Calculations on tetragonal Mn₂FeF₆ [No. 136] (element: Fe) with r²SCAN+U+V (U and V by linear response) yield a maximum local magnetic moment (r2SCAN+U+V) of 4.26 Bohr magnetons.
Calculations on B2 NiBe with r²SCAN+rVV10 yield a formation energy of -0.5 eV atom⁻¹.
With DFT (r2SCAN), we obtain for tetragonal TlTiF₄ [No. 123] a formation energy of -3.1 eV atom⁻¹.
Calculations on orthorhombic BaI₂ [No. 62] with r²SCAN+rVV10 yield a net magnetization of 0.0 Bohr magnetons per atom.
Calculations on cubic NaFe₅O₈ [No. 212] with r²SCAN+U yield a theoretical energy band gap of 2.1 eV.
Calculations on LuZn3 [Cmcm] with DFT (r2SCAN) yield an atomic volume of 17 Å³/atom.
With DFT (r2SCAN), we obtain for Na5Li6Mg2 [P6/mmm] a formation energy of 0.0 eV atom⁻¹.
With r²SCAN+rVV10, we obtain for orthorhombic Tl₂HgSe₄ [No. 36] a modulus of rigidity (G) of 13 GPa and an elastic modulus (E) of 34 GPa.
Calculations on monoclinic MgMnO₂ [No. 12] with r²SCAN+U yield a D_calc of 4.54 g/cm3 and a formation energy with respect to competing phases of 22 meV atom⁻¹.
Calculations on trigonal SnBr₂ [No. 164] with r²SCAN+rVV10 yield an atomic volume of 34 Å³/atom.
Calculations on cubic Na₂SrSn [No. 216] with hybrid DFT (HSE06) yield a theoretical energy band gap of 0.3 eV.
Calculations on Ruddlesden–Popper Cs₂SnI₂Cl₂ with r²SCAN+rVV10 yield a theoretical energy band gap of 1.6 eV. In the lab, it shows an optical gap of 2.62 eV.
With r²SCAN+rVV10, we obtain for orthorhombic NaAuS [No. 70] a net magnetization of 0.0 Bohr magnetons per atom.
With DFT (r2SCAN), we obtain for tetragonal Cu₂AlBS₄ [No. 82] an atomic volume of 16 Å³/atom.
Calculations on orthorhombic YScS₃ [No. 62] with DFT (PBE) yield a net magnetization of 0.0 Bohr magnetons per atom.
With DFT (r2SCAN), we obtain for rhombohedral Cr₂V₃Se₆ [No. 148] a formation energy of -1.0 eV atom⁻¹.
Calculations on NbSe2Cl2 [C2/m] with DFT (r2SCAN) yield a net magnetization of 0.0 Bohr magnetons per atom.
With DFT (r2SCAN), we obtain for trigonal Nb₂VO₄ [No. 164] a formation energy of -2.3 eV atom⁻¹.
With DFT (PBE), we obtain for orthorhombic Cs₅BaAs₂I [No. 66] a formation energy of -0.7 eV atom⁻¹.
Calculations on orthorhombic V₂TcSi [No. 40] (compare: mixture) with BEEF-vdW against the same mixture yield an E(compound) − E(competing-phase mixture) in BEEF-vdW of -22 meV atom⁻¹.
With r²SCAN+U, we obtain for CoRuO4 [I41md] a D_calc of 6.47 g/cm3, a formation energy with respect to competing phases of 35 meV atom⁻¹ and a density of states at the Fermi level of 0.36 per eV per atom.
With DFT (r2SCAN), we obtain for NaSbO3 [Fddd] a net magnetization of 0.0 Bohr magnetons per atom.
With r²SCAN+U+rVV10, we obtain for monoclinic KNaMn₂O₄ [No. 4] a net magnetization of 0.0 Bohr magnetons per atom.
Calculations on trigonal LiAlVF₆ [No. 163] with r²SCAN+U yield a formation energy of -3.4 eV atom⁻¹.